DFT results

According to RPBE, ceria (CeO2) (space group No. 225) (remark: of the electrons alone, at long wavelengths) has a RI of 2.82 and a Δn of 0.000. When it is measured, the refractive index is 2.2 (cubic, at 5000 nm). At the r2SCAN+D4 level, orthorhombic Ag8SiS6 (remark: it relaxed far from the starting structure) shows a formation energy of -0.30 eV/atom. At the HISS level, SnGaKSe4 (space group No. 23) (using the r2SCAN-rVV10 relaxed structure) shows a theoretical band gap of 2.96 eV. Experiment gives SnGaKSe4 (β, monoclinic) a band gap of 1.73 eV (composition K0.996Ga1.038Sn0.963Se4). At the vdW-DF-cx level, geikielite (MgTiO3) (space group R-3) shows an atomic volume of 10.3 Å^3/atom. As measured, MgTiO3 (R-3) has a volume of 10.26 Å³/atom (diffraction). At the optB88-vdW level, β-PbO2 (space group P42/mnm) shows a cell length a of 5.045 Å and a cell length c of 3.463 Å. In experiments on it, a = 4.946, c = 3.379 Å (rutile). According to r2SCAN+rVV10 with independent particles and HSE06's gap, AgI (space group F-43m) (on the r2SCAN+rVV10 structure) has an electronic dielectric constant of 4.61. Measurements on it find an electronic permittivity of 4.9 (zincblende). At the HSE06 hybrid DFT level, chalcopyrite SnZnAs2 (space group No. 122) shows a cell length a of 5.885 Å and a cell length c of 11.785 Å. In the lab, SnZnAs2 (I-42d) shows a = 5.851, c = 11.704 Å (chalcopyrite, 298 K). According to GGA-PBE, Ti3GeC2 MAX phase (remark: without LO-TO splitting) has a maximum zone-center phonon frequency (no LO-TO splitting) of 658 cm-1. When Ti3GeC2 (P63/mmc) is measured, the highest zone-centre phonon is 664 cm⁻¹ (highest Raman-active mode, A1g, Raman spectroscopy). At the r2SCAN meta-GGA level, LiCsSO4 (space group No. 62) shows a formation energy of -2.06 eV/atom. At the HSE06 hybrid DFT level, pyrite-type NiSe2 (space group Pa-3) shows a spin magnetic moment of Ni of 1.48 μ_B. According to OFR2, rock-salt VN has an atomic volume of 8.6 Å^3/atom. Experiment gives it a volume of 8.79 Å³/atom (diffraction). According to HSE06 hybrid DFT, ErPO4 (space group No. 141) has an atomic volume of 11.7 Å^3/atom. In experiments on it, the volume is 11.73 Å³/atom (diffraction).